Computed values

* BeMgO4Si [I-4]: DD-r²SCANH calculated band gap 9.34 eV
* CsClO4 [Cmcm]: HSE calculated band gap 7.65 eV
* Ca3Ge2O4Te3 [R3m]: r²SCAN+rVV10 cell volume per atom 20.6 Å3/atom
* MoNa4O5 [F-43m]: r²SCAN calculated band gap 1.73 eV
* high-pressure CoLiO4P: r²SCAN+U net magnetic moment μ 0.00 μB per atom [experiment: CoLiO4P (olivine, orthorhombic, Pnma): saturation moment per atom = 0.5143 μB (along b, pulsed-field magnetization)]
* GeLaNi [I41md]: r²SCAN cell volume per atom 21.1 Å3/atom
* cubic perovskite Cl3KMg: G0W0 from r²SCAN calculated difference between the direct and fundamental G0W0 band gaps without excitonic effects 0.46 eV
* HfIr2 [Fd-3m]: GGA-PBE net magnetic moment μ 0.00 μB per atom
* NbSe2Sn [P-6m2]: r²SCAN cell volume per atom 23.8 Å3/atom
* H7LaNaRe [P-421m]: GGA-PBEsol net magnetic moment μ 0.00 μB per atom
* Mn3N8P3 [R-3m]: GGA-PBE G-modulus 205 GPa, elastic modulus (E) 496 GPa
* Si3B18As8S [P321]: r²SCAN+rVV10 net magnetic moment μ 0.00 μB per atom
* spinel MnO2, element: Li: r²SCAN+U calculated Eg after Li filling 0.79 eV
* Ba2Ge [P-62m]: r²SCAN+rVV10 formation energy -0.63 eV atom⁻¹
* AlLi2NiO4 [Imma]: r²SCAN+U formation energy -2.19 eV atom⁻¹
* CuF2 [I41/amd]: r²SCAN+D4 cell volume per atom 12.3 Å3/atom [experiment: CuF2 (P21/c): volume = 11.45 Å³/atom (diffraction)]
* SbScSe3 [R3m]: HSE calculated band gap 1.27 eV
* B2VW [Amm2]: GGA-PBE G-modulus 217 GPa, elastic modulus (E) 528 GPa
* AgC3Rb2 [R3m]: r²SCAN D_calc 2.94 g cm⁻³, energy above the convex hull of competing phases 335 meV per atom, crystal binding energy relative to isolated atoms 4.23 eV atom⁻¹
* CrFO4Rb3 [I4/mcm]: r²SCAN calculated band gap 3.33 eV
* CCl4 [Cmcm]: r²SCAN+D4 formation energy -0.29 eV atom⁻¹
* Br6CoK2Li [Fm-3m]: r²SCAN+rVV10 formation energy -1.28 eV atom⁻¹
* Mn3NiY2 [R-3m]: r²SCAN D_calc 5.99 g cm⁻³, crystal binding energy relative to isolated atoms 3.90 eV atom⁻¹, DOS at the Fermi level 0.84 per eV per atom
* CaF6Th [P-6m2]: r²SCAN D_calc 6.20 g cm⁻³, energy above the convex hull of competing phases 76 meV per atom, crystal binding energy relative to isolated atoms 5.95 eV atom⁻¹